Calculated properties

We ran r2SCAN on Co5Ni2 (C2/m) and found that its maximum local moment m_max is 1.98 μB, its magnetization is 1.65 T, its Fermi-level spin polarization magnitude is 67 % and its FM stabilisation energy against the most favourable competing order is 109 meV per magnetic atom. Experiment gives NiSb2O6 (P42/mnm) an ordered moment of 1.6 μB (for Ni, 1.5 K, neutron powder diffraction). When tetragonal nickel(II) antimonate (P4₂/mnm, No. 136) is calculated with r2SCAN, the maximum local moment m_max is 1.66 μB, the magnetization is 0.00 T and the FM stabilisation energy against the most favourable competing order is -9 meV per magnetic atom. When hexagonal Sc₃V₂Si₃ (P6₃/mcm, No. 193) is calculated with r2SCAN, the maximum local moment m_max is 1.44 μB, the magnetization is 0.00 T, the Fermi-level spin polarization magnitude is 0.00 % and the FM stabilisation energy against the most favourable competing order is -79 meV per magnetic atom. When rhombohedral Ti₃Co₄Ga (R3̄m, No. 166) is calculated with PBEsol, the maximum local moment m_max is 0.86 μB, the magnetization is 0.33 T, the Fermi-level spin polarization magnitude is 46 % and the FM stabilisation energy against the most favourable competing order is 21 meV per magnetic atom. We ran r2SCAN on MnNb3O6 (C2/m) and found that its maximum local moment m_max is 4.26 μB, its magnetization is 0.00 T and its FM stabilisation energy against the most favourable competing order is -18 meV per magnetic atom. When Y4CoSe3 (P2/c) is calculated with r2SCAN, the maximum local moment m_max is 0.91 μB, the magnetization is 0.00 T and the FM stabilisation energy against the most favourable competing order is -155 meV per magnetic atom. When triclinic ordered Ag₃Mg₀.₈₇₅Cd₀.₁₂₅F₆ (P1̄, No. 2) is calculated with r2SCAN (remark: the magnetic order is undecided), the maximum local moment m_max is 0.55 μB, the magnetization is 0.09 T and the FM stabilisation energy against the most favourable competing order is 0.0 meV per magnetic atom. We ran r2SCAN on Rh2MnAl (Fm-3m) and found that its maximum local moment m_max is 3.88 μB, its magnetization is 0.00 T, its Fermi-level spin polarization magnitude is 0.00 % and its FM stabilisation energy against the most favourable competing order is -20 meV per magnetic atom. When hexagonal dirubidium hexafluoromanganate (P6₃mc, No. 186) is calculated with r2SCAN+U (remark: the magnetic order is undecided), the maximum local moment m_max is 2.50 μB, the magnetization is 0.24 T and the FM stabilisation energy against the most favourable competing order is 0.0 meV per magnetic atom. We ran HSE06 on monoclinic Ni₂Mn₃O₈ (C2/m, No. 12) and found that its maximum local moment m_max is 2.58 μB, its magnetization is 0.45 T and its FM stabilisation energy against the most favourable competing order is -55 meV per magnetic atom. We ran r2SCAN on Gd8BiAl7O24 (P-1) (remark: the magnetic order is undecided) and found that its maximum local moment m_max is 6.86 μB, its magnetization is 0.00 T and its FM stabilisation energy against the most favourable competing order is -2 meV per magnetic atom. We ran r2SCAN on triclinic Y₄PtO₄(PO₄)₃ (P1, No. 1) (remark: the magnetic order is undecided) and found that its maximum local moment m_max is 0.38 μB, its magnetization is 0.04 T and its FM stabilisation energy against the most favourable competing order is -1 meV per magnetic atom. We ran r2SCAN+U on rhombohedral ordered Mg₀.₁₂₅Zn₀.₈₇₅NiO₂ (R3̄m, No. 166) and found that its maximum local moment m_max is 1.69 μB, its magnetization is 0.00 T and its FM stabilisation energy against the most favourable competing order is -6 meV per magnetic atom. We ran r2SCAN on tetragonal ScZr₂Sb (I4̄, No. 82) (remark: the magnetic order is undecided) and found that its maximum local moment m_max is 0.21 μB, its magnetization is 0.07 T, its Fermi-level spin polarization magnitude is 26 % and its FM stabilisation energy against the most favourable competing order is 3 meV per magnetic atom. When Ca8PbZnFe6Si16O48 (C2) is calculated with r2SCAN+U (remark: the magnetic order is undecided), the maximum local moment m_max is 3.50 μB, the magnetization is 0.10 T and the FM stabilisation energy against the most favourable competing order is -1 meV per magnetic atom. We ran r2SCAN+rVV10 on trigonal GdSiBr (P3̄m1, No. 164) and found that its maximum local moment m_max is 7.06 μB, its magnetization is 0.00 T, its Fermi-level spin polarization magnitude is 0.00 % and its FM stabilisation energy against the most favourable competing order is -19 meV per magnetic atom. We ran r2SCAN on hexagonal La₂Co₂Te (P6₃/mmc, No. 194) (remark: the magnetic order is undecided) and found that its maximum local moment m_max is 1.75 μB, its magnetization is 0.21 T, its Fermi-level spin polarization magnitude is 26 % and its FM stabilisation energy against the most favourable competing order is 2 meV per magnetic atom. When trigonal SrCrReO₆ (P312, No. 149) is calculated with r2SCAN, the maximum local moment m_max is 2.31 μB, the magnetization is 0.00 T and the FM stabilisation energy against the most favourable competing order is -1 meV per magnetic atom. We ran r2SCAN on CoW23N48 (C2) (remark: the magnetic order is undecided) and found that its maximum local moment m_max is 0.29 μB, its magnetization is 0.01 T, its Fermi-level spin polarization magnitude is 97 % and its FM stabilisation energy against the most favourable competing order is 3 meV per magnetic atom. When tetragonal La₁₆FePd₃₁B₃₂C₁₆ (I4̄2m, No. 121) is calculated with r2SCAN (remark: the magnetic order is undecided), the maximum local moment m_max is 1.97 μB, the magnetization is 0.02 T and the Fermi-level spin polarization magnitude is 2 %. We ran r2SCAN on monoclinic Y₂Co₂Si₂C (C2/m, No. 12) and found that its maximum local moment m_max is 0.63 μB, its magnetization is 0.00 T, its Fermi-level spin polarization magnitude is 0.00 % and its FM stabilisation energy against the most favourable competing order is -14 meV per magnetic atom. When monoclinic Bi₂₄TcSb₇Se₄₈ (Cm, No. 8) is calculated with r2SCAN+rVV10 (remark: the magnetic order is undecided), the maximum local moment m_max is 1.38 μB, the magnetization is 0.01 T and the FM stabilisation energy against the most favourable competing order is 0.0 meV per magnetic atom. We ran r2SCAN on orthorhombic Y₂ThCo (Pnma, No. 62) (remark: the magnetic order is undecided) and found that its maximum local moment m_max is 0.09 μB, its magnetization is 0.09 T, its Fermi-level spin polarization magnitude is 26 % and its FM stabilisation energy against the most favourable competing order is 4 meV per magnetic atom. We ran r2SCAN on cubic Ti₃Zn₃N (Fd3̄m, No. 227) (remark: the magnetic order is undecided) and found that its maximum local moment m_max is 0.19 μB, its magnetization is 0.00 T, its Fermi-level spin polarization magnitude is 0.00 % and its FM stabilisation energy against the most favourable competing order is -1 meV per magnetic atom. We ran r2SCAN on trigonal Ag₂CrO₂ (P3̄m1, No. 164) and found that its maximum local moment m_max is 2.30 μB, its magnetization is 0.49 T, its Fermi-level spin polarization magnitude is 84 % and its FM stabilisation energy against the most favourable competing order is 6 meV per magnetic atom. When monoclinic Mg₇NiMo₁₆O₃₂ (C2, No. 5) is calculated with r2SCAN+U, the maximum local moment m_max is 1.75 μB and the FM stabilisation energy against the most favourable competing order is -212 meV per magnetic atom. When monoclinic CdCo₇B₁₆O₃₂ (C2, No. 5) is calculated with r2SCANh (remark: the magnetic order is undecided), the maximum local moment m_max is 2.64 μB, the magnetization is 0.08 T and the FM stabilisation energy against the most favourable competing order is -5 meV per magnetic atom. We ran r2SCAN on monoclinic Ca₇AlIr₁₆O₄₈ (Cm, No. 8) (remark: the magnetic order is undecided) and found that its maximum local moment m_max is 0.72 μB, its magnetization is 0.01 T and its FM stabilisation energy against the most favourable competing order is -42 meV per magnetic atom. When monoclinic Sr₂Mn(PO₄)(P₂O₇) (P2₁/c, No. 14) is calculated with r2SCAN+U (remark: the magnetic order is undecided), the maximum local moment m_max is 3.38 μB, the magnetization is 0.22 T and the FM stabilisation energy against the most favourable competing order is -1 meV per magnetic atom. We ran r2SCAN+rVV10 on tetragonal YbAu₄ (I4/m, No. 87) and found that its maximum local moment m_max is 0.38 μB, its magnetization is 0.00 T, its Fermi-level spin polarization magnitude is 0.00 % and its FM stabilisation energy against the most favourable competing order is -19 meV per magnetic atom. When gadolinite (Y₂Be₂FeSi₂O₁₀) is calculated with r2SCAN (remark: the magnetic order is undecided), the maximum local moment m_max is 3.34 μB, the magnetization is 0.26 T and the FM stabilisation energy against the most favourable competing order is -1 meV per magnetic atom. When monoclinic Li₄MnW₃O₁₂ (P2, No. 3) is calculated with r2SCAN+U, the maximum local moment m_max is 4.14 μB, the magnetization is 0.00 T and the FM stabilisation energy against the most favourable competing order is -1 meV per magnetic atom.